Calculated properties

* monoclinic Ba₄SbICl₄ (Cm, no. 8): HSE06 volume 39.1 Å³/atom
* CsLiMgS2 (I-4m2): HSE06 volume 25.0 Å³/atom
* Li3PSe4 (Pmn21): M06 calculated smallest direct gap 3.825 eV
* rhombohedral RbYSeTe (R3m, no. 160): SevenNet-0 (machine-learned potential) volume 34.5 Å³/atom
* orthorhombic MgZnGeO₄ (Imma, no. 74): HSE06 calculated band gap 4.21 eV
* perovskite YRuO₃, (010) plane strained biaxially by +2.4%: MACE-MPA-0 (machine-learned potential) volume 12.0 Å³/atom
* monoclinic Co₄CdInGe₄ (C2/m, no. 12): SG4 density of states within about 0.4 eV of the Fermi level 0.704 states/eV per atom
* tetragonal AuRhCu₂ (P4/mmm, no. 123): PET-OMAD-S (machine-learned potential) (remark: doubtful: it relaxed to a cell whose proportions differ from the given one's by over 8%) bulk modulus 181 GPa
* monoclinic Y₂O₃ (C2/m, no. 12), +2.25% uniaxial strain parallel to [100]: HSE06 calculated band gap 5.61 eV [measured: unstrained Y2O3 (bixbyite, Ia-3): band gap = 5.5 eV]
* orthorhombic IrAl₅ (Pmmm, no. 47): MACE-MPA-0 (machine-learned potential) formation energy -0.30 eV/atom
* monoclinic ordered CuGaSe₀.₅Te₁.₅ (C2, no. 5): MS-B86bl formation energy -0.29 eV/atom
* orthorhombic CaAg₃Zn₂ (Cmmm, no. 65): PBEsol density of states within about 0.2 eV of the Fermi level 0.440 states/eV per atom, shear modulus (Hill average) 32.10 GPa, Young's modulus (Hill average) 85.09 GPa, Drude plasma energy (mean over directions) 6.989 eV, resistivity times mean free path, ρλ (mean over directions) 9.527 10⁻¹⁶ Ω m², Poisson's ratio (Hill average) 0.325
* hexagonal ScSb (P6₃/mmc, no. 194): r2SCAN+rVV10 volume 25.8 Å³/atom [measured: ScSb (Fm-3m): volume = 25.14 Å³/atom (diffraction)]
* rhombohedral NaRuPb₂O₆ (R3, no. 146): MACE-MPA-0 (machine-learned potential) lowest optical phonon at the zone centre (negative if imaginary) 66.47 cm⁻¹
* CrMo2Pt6Zn3 (Cmmm): WC (remark: not the ground state) calculated band gap 0.00 eV
* orthorhombic TaGa (Cmmm, no. 65): PBEsol volume 16.1 Å³/atom
* WO3 (Pbcm), -1.5% uniaxial strain along [100]: HISS+SOC calculated smallest direct gap 3.264 eV [measured: unstrained WO3 (P21/c): smallest direct gap = 3.5 eV (direct optical gap, photoelectrochemical)]
* tetragonal LiO (P4₂/mnm, no. 136), (001) plane strained biaxially by -2%: HSE06 lattice constant a 4.676 Å, lattice constant c 3.463 Å, density 2.012 g/cm³, mean distance to the nearest neighbour 1.699 Å, shortest distance from O to its first shell of neighbours 1.490 Å, longest distance from O to its first shell of neighbours 1.490 Å [measured: unstrained LiO (hexagonal, P63/mmc): density = 2.36 g/cm³]
* tetragonal SrHfO3 (I4/mcm): LC-ωPBE calculated smallest direct gap 11.29 eV [measured: SrHfO3 (Pnma): band gap = 6.1 eV (film, spectroscopic ellipsometry)]
* tetragonal Y₃Cd₂Ag (P4/mmm, no. 123): PBEsol volume 24.4 Å³/atom
* tetragonal ordered Al₀.₅In₀.₅N (P4̄m2, no. 115): PBEsol0 calculated band gap 2.90 eV [measured: Al0.5In0.5N (alloy, wurtzite, P63mc): optical gap = 2.56 eV (film, sputtered on sapphire, degenerate n-type 10^20-10^21 cm-3, Burstein-Moss shifted)]
* orthorhombic TaW₅ (Cmmm, no. 65), -3.6% uniaxial deformation along [001], cell otherwise fixed: r²SCAN density of states within about 0.2 eV of the Fermi level 0.332 states/eV per atom, energy relative to the unstrained cell 34.09 meV/atom, uniaxial stress, positive in tension -19.63 GPa
* hexagonal NbB₂, (101̄0) plane strained biaxially by -1.6%: PET-OMAD-S (machine-learned potential) (remark: without LO-TO splitting) highest zone-center phonon 812 cm-1
* rhombohedral Sb₂S₂Se (R3̄m, no. 166), (0001) plane strained biaxially by -0.75%: r2SCAN+rVV10 (remark: doubtful) energy relative to the unstrained cell 1.068 meV/atom
* monoclinic Ca₂LaTaO₆ (C2/m, no. 12): r²SCAN lattice constant a 9.951 Å, lattice constant b 5.896 Å, lattice constant c 5.799 Å, density 5.764 g/cm³, mean distance to the nearest neighbour 2.102 Å, β of the conventional cell 122.9 °
* rhombohedral HfTeH₂ (R3m, no. 160): LDA (remark: without LO-TO splitting) highest zone-center phonon 1323 cm-1
* tetragonal TaCoIr₂ (I4̄m2, no. 119): PET-OMat-S (machine-learned potential) volume 14.3 Å³/atom
* orthorhombic Sr₂PtO₄ (Imma, no. 74), in the unit cell of Ca₂PtO₄: HSE06 calculated smallest direct gap 3.050 eV
* Mg4ZnS5 (R-3m): r²SCAN static dielectric constant 21.7
* α-Sr₂VO₄ (I4/mmm, no. 139), +2.4% biaxial strain in (100), no Poisson relaxation: r²SCAN magnetic moment 0.14 μB/atom
* hexagonal ordered Mg₀.₅Zn₁.₅Ag (P6/mmm, no. 191), in the unit cell of MgPd₂Zn₃: r²SCAN calculated band gap 0.00 eV
* tetragonal GeSi₅ (I4̄m2, no. 119), -2.4% uniaxial deformation along [001], cell otherwise fixed: r²SCAN calculated band gap 0.46 eV